At the DFT (r2SCAN) level, hexagonal BiPO4 (P3121) shows a frequency of the highest optical mode at q = 0 neglecting LO–TO splitting of 1077 cm^-1, an intensity of the strongest IR band in the 770–1250 cm⁻¹ region relative to the total IR intensity at all frequencies of 38 %, an integrated molar absorption coefficient of the strongest IR line from 770 to 1250 cm⁻¹ of 2301 km/mol per formula unit, a total IR intensity per unit volume between 770 and 1250 cm⁻¹ of 44.65 km/mol per Å³ and a position of the strongest infrared absorption line in the range 770 to 1250 cm⁻¹ of 978 cm^-1. As measured, BiPO4 (P21/c) has a highest zone-centre phonon of 1076 cm⁻¹ (FTIR of powder).
According to r2SCAN+rVV10, the orthorhombic ZnSiN2(110) surface (Pna21) has a γ_surf of 2.33 J/m2.
At the DFT (r2SCAN) level, the (10-11) surface of LaHfSbO6 (P312) shows a γ_surf of 1.06 J/m2.
According to perturbation theory (r2SCAN), Al2Fe3Si3 (P-1) has an ε_inf specified in the AMSET settings of 23.8.
According to r2SCAN+U, MnMgBi2O6 (R3) has a ρ_calc of 8.24 g/cm³ and a decomposition energy ΔEd (compound minus competing phases) of 11 meV per atom.
At the DFT (r2SCAN) level, W5Ta2 (R-3m) shows a modulus of elasticity in shear of 125 GPa and a modulus of elasticity of 328 GPa.
At the r2SCAN+rVV10 level, alpha-Cu2BaSe2 shows a formation energy per atom of -1.06 eV atom⁻¹.
According to an independent-particle absorption spectrum (r2SCAN+rVV10, shifted to HSE06's gap), NbNaRb2S4 (Fddd) has a calculated energy of the absorption threshold above the fundamental gap of 0.20 eV, a double refraction for 589 nm light of 0.034 and an index of refraction n for 589 nm light of 2.10.